DFT results

AgFeIr2 (Fm-3m) by PET-OMat-S (machine-learned potential) → lowest optical phonon at the zone centre (negative if imaginary) 116.2 cm⁻¹
β-SnSe, ε_biax = +3% in the (001) plane by r2SCAN+rVV10 → volume 27.6 Å³ per atom [measured: unstrained SnSe (Fm-3m): volume 27.27 Å³/atom (diffraction)]
rhombohedral lutetium tantalum oxide (Lu6TaO12) (R-3, no. 148), ε_biax = -1% in the (0001) plane by optPBE-vdW → density of states within about 0.4 eV of the Fermi level 0.473 states/eV per atom
tetragonal lithium manganese chloride (Li2MnCl4) (I-4, no. 82), moments aligned ↑↑↓ by PBEsol+U → largest spin moment on one atom 4.572 μB, energy relative to the parallel start -0.330 meV per Mn atom
monoclinic MgGaAlS3Se (Cc, no. 9) by WC (remark: doubtful: it includes the strain energy of another functional's geometry) → energy of formation -0.97 eV per atom
C10H14N4NiO10 (P-1), at 6 GPa by rVV10 → volume 7.7 Å³ per atom [measured: C10H14N4NiO10 (P-1) at ambient pressure: volume 9.80 Å³/atom (296 K, diffraction)]
rhombohedral sodium cadmium arsenide (Na4CdAs2) (R-3m, no. 166) by r²SCAN → hole mass (harmonic mean over directions) 0.704 m_e, shear modulus (Hill average) 11.83 GPa, Young's modulus (Hill average) 30.29 GPa, elastic constant C11 44.88 GPa, elastic constant C12 10.64 GPa
trigonal NbV2Se4Te2 (P3m1, no. 156), ferromagnetic by rev-vdW-DF2 → lattice constant a 3.401 Å, lattice constant c 20.47 Å, density 6.201 g/cm³, mean distance to the nearest neighbour 2.609 Å
Cu2CdSnTe4 (I-42m), +2.4% biaxial strain in the (110) plane by B3PW91 → theoretical smallest direct gap 0.689 eV
tetragonal intermetallic Ca2Au4Zn3Ga (P-4m2, no. 115) by PBEsol → volume 19.6 Å³ per atom
Tl2GeSe3 (P-1) by PBEsol → energy of formation -0.32 eV per atom
monoclinic intermetallic Nb2Mo5 (C2/m, no. 12), ε_biax = -1.5% in the (001) plane by PET-OMAD-S (machine-learned potential) → volume 15.6 Å³ per atom